First-principles data

We ran GGA-PBEsol on Ti3Cu2TeP6O24 (R3, no. 146) (+3% biaxial strain in the (0001) plane, other dimensions held) and found that its calculated Eg^dir is 0.846 eV.

When Ca2SbPO6 (Fm-3m, no. 225) (at 8 GPa) is calculated with HSE06@PBE, the calculated Eg^dir is 4.166 eV.

When In2AlAs2Sb (Imm2) (on the lattice of In2AlP2Sb) is calculated with AM05, the calculated Eg^dir is 0.386 eV.

When CdZn5Se6 (P3m1) is calculated with HSE06@PBE, the calculated Eg^dir is 1.877 eV. In the lab, CdZn5Se6 (alloy, F-43m) shows a band gap of 2.43 eV (295 K, free-exciton photoluminescence).

When a 2D sheet of ZrSSe is calculated with HSE, the calculated Eg^dir is 1.376 eV.

We ran revTPSS on VTaO5 (I4mm, no. 107) (on the lattice of TaNbO5) (remark: doubtful: the gap is so narrow that the bands may be crossed or inverted) and found that its calculated Eg^dir is 0.139 eV.

We ran GGA-PBEsol on GeSi5 (Pmma) (-2.4% uniaxial strain along [010]) and found that its calculated Eg^dir is 0.273 eV.

We ran PBE0@PBE on K5PS4Cl2 (Amm2, no. 38) and found that its calculated Eg^dir is 4.752 eV.

We ran GW (G₀W₀@PBE) on MoSeTe (R3m, no. 160) (+6.75% shear strain between [1-100] and [11-20]) and found that its calculated Eg^dir is 1.530 eV.

We ran GW (G₀W₀@PBE) on Al2Ga2P3As (Pm, no. 6) and found that its calculated Eg^dir is 1.951 eV.

We ran r²SCAN on wurtzite ZnS (P63mc) (started as wurtzite) and found that its calculated Eg^dir is 2.789 eV. Measurements on it find a band gap of 3.91 eV (2H, 2 K, gap at Gamma).

When a 2D sheet of WSSe (+1% biaxial strain in its plane) is calculated with GGA-PBEsol, the calculated Eg^dir is 1.697 eV.

We ran GGA-PBEsol on Pb2Cs2Cl3I3 (Pmm2, no. 25) (at 1.5 GPa) and found that its calculated Eg^dir is 1.693 eV.

When SnBi2MgO6 (Cm, no. 8) (at 5 GPa) is calculated with HSE (remark: doubtful: the step to a band edge, which was taken from another method's bands, may not hold here), the calculated Eg^dir is 4.276 eV.

When InGaSeS (P3m1) is calculated with PBE+D3(BJ), the calculated Eg^dir is 0.585 eV.

When PbGeP2 (P3m1, no. 156) is calculated with PBE+D3(BJ) (remark: doubtful: the gap is so narrow that the bands may be crossed or inverted), the calculated Eg^dir is 0.314 eV.

When Th2S3-type Ti2O3 (Pnma) is calculated with WC (remark: doubtful: the gap is so narrow that the bands may be crossed or inverted), the calculated Eg^dir is 0.182 eV.

When Al3P2As (Imm2, no. 44) (-2.25% uniaxial strain along [001]) is calculated with r²SCAN, the calculated Eg^dir is 1.919 eV.

When AgBaTeF (P4/nmm, no. 129) is calculated with HSE03, the calculated Eg^dir is 2.451 eV.

We ran HSE06@PBE on ordered Sn0.25Si0.75O2 (C2/m, no. 12) (+0.5% biaxial strain in the (100) plane) and found that its calculated Eg^dir is 5.374 eV.

When Al3Sc2YN6 (C2/m, no. 12) (+2% biaxial strain in the (001) plane, other dimensions held) is calculated with GGA-PBEsol, the calculated Eg^dir is 1.766 eV.

We ran r²SCAN on SnGe3S4 (Pm) (-0.5% uniaxial strain along [100]) (remark: doubtful: the gap is so narrow that the bands may be crossed or inverted) and found that its calculated Eg^dir is 0.176 eV. Measurements on Ge0.75Sn0.25S (Pnma) find a smallest direct gap of 1.43 eV (nanostructure, diffuse reflectance).

We ran HSE06@PBE on quartz-type AlAsO4 and found that its calculated Eg^dir is 6.267 eV.

When Sb2Se3 (Pnma, no. 62) (+0.75% uniaxial strain along [010]) is calculated with HSE06@PBE, the calculated Eg^dir is 1.231 eV. In experiments on unstrained Sb2Se3 (orthorhombic, Pnma), the smallest direct gap is 1.17 eV (298 K).